First-principles data

Zr6In3CAs2 [Cm] by MACE-MPA-0 (machine-learned potential) => atomic volume 21.1 Å3/atom
CaYS2 [P4/mmm] by LAK => atomic volume 22.3 Å3/atom
hexagonal SrKSb [P63/mmc, No. 194] by r2SCAN meta-GGA => atomic volume 35.4 Å3/atom
Te [R-3], at 0.5 GPa by PET-OMAD-S (machine-learned potential) => atomic volume 32.0 Å3/atom; vs measured: Te (P3121) at ambient pressure: volume = 34.00 Å³/atom (diffraction)
tetragonal Zn3AuPd2 [P4/mmm, No. 123], at 5 GPa by PET-MAD-S 1.6 (machine-learned potential) => atomic volume 14.0 Å3/atom
monoclinic AlNaSe2 [C2/c, No. 15] by PET-OMat-S+D3(BJ) (machine-learned potential) (remark: doubtful: it relaxed to a cell whose proportions differ from the given one's by over 8%) => atomic volume 23.1 Å3/atom
rhombohedral NiO (nickel(II) oxide) [R-3m, No. 166], -1% uniaxial strain parallel to [1-100] by PET-OMat-S (machine-learned potential) => atomic volume 9.4 Å3/atom; vs measured: unstrained NiO (Fm-3m): volume = 9.08 Å³/atom (diffraction)
tetragonal Rh2TiGe [I4/mmm, No. 139] by OFR2 => atomic volume 14.0 Å3/atom
half-Heusler IrTiAs, at 4 GPa by PET-OMAD-S (machine-learned potential) => atomic volume 16.6 Å3/atom
orthorhombic MgO2 (magnesium peroxide) [Cmcm, No. 63] by MACE-MPA-0 (machine-learned potential) => atomic volume 10.7 Å3/atom
monoclinic Zr3S3SeTe2 [Cm, No. 8], biaxially strained by +1.5% in the (001) plane by rVV10 => atomic volume 27.3 Å3/atom
cubic GaAu2Mn [Fm-3m, No. 225] by OFR2 => atomic volume 15.9 Å3/atom
trigonal ordered HfS0.5SeTe0.5 [P3m1, No. 156] by BEEF-vdW => atomic volume 27.9 Å3/atom
orthorhombic CdBeSeTe [I212121, No. 24] by GGA-PBEsol => atomic volume 24.5 Å3/atom
orthorhombic Al4CuPdCa2 [Amm2, No. 38] by GGA-PBEsol => atomic volume 19.0 Å3/atom
ClF [P21/c], at 4.5 GPa by DFT-LDA => atomic volume 13.9 Å3/atom
B11 CuTi, biaxially strained by -1.5% in the (110) plane by r2SCAN-L => atomic volume 14.0 Å3/atom; vs measured: unstrained CuTi (P4/nmm): volume = 14.22 Å³/atom (diffraction)
cubic ordered Zn0.25Cd0.75O [P-43m, No. 215] by r2SCAN meta-GGA => atomic volume 15.2 Å3/atom
Cu2ZnSnS2Se2 [C2] by optB88-vdW => atomic volume 22.5 Å3/atom
MoPt2Se4Te2 [C2/m] by r2SCAN+rVV10 => atomic volume 23.3 Å3/atom
monoclinic Au4Sc [C2/m, No. 12] by HSE06 hybrid DFT => atomic volume 17.7 Å3/atom
C3S2 [Cmce], at 2 GPa by rVV10 => atomic volume 17.8 Å3/atom
LiTlC [F-43m] by PET-OMat-S (machine-learned potential) => atomic volume 14.6 Å3/atom
orthorhombic SnAu2BaTe4 [I222, No. 23] by LC-ωPBE => atomic volume 35.1 Å3/atom
tetragonal MgBa2O2I2 [I4/mmm, No. 139] by r2SCAN meta-GGA => atomic volume 26.7 Å3/atom
D019 titanium trialuminide by GGA-PBEsol => atomic volume 15.5 Å3/atom
CoB [Pnma], +1.6% biaxial strain in the (001) plane by rev-vdW-DF2 => atomic volume 7.8 Å3/atom; vs measured: unstrained CoB (Pnma): volume = 7.86 Å³/atom (diffraction)
hexagonal Rh2Ta [P63/mmc, No. 194] by HISS+SOC => atomic volume 14.8 Å3/atom
tetragonal Al4Hf2La [I4/mmm, No. 139] by OFR2 => atomic volume 20.6 Å3/atom
trigonal Cu2Mg2Ca3As4 [P-3m1, No. 164] by r2SCAN meta-GGA => atomic volume 21.3 Å3/atom
spinel magnesium orthogermanate by MACE-MPA-0+D3(BJ) (machine-learned potential) => atomic volume 10.3 Å3/atom; vs measured: volume = 10.01 Å³/atom (diffraction)
tetragonal In2CuPSe2 [I-4m2, No. 119], at 4 GPa by r2SCAN meta-GGA => atomic volume 23.6 Å3/atom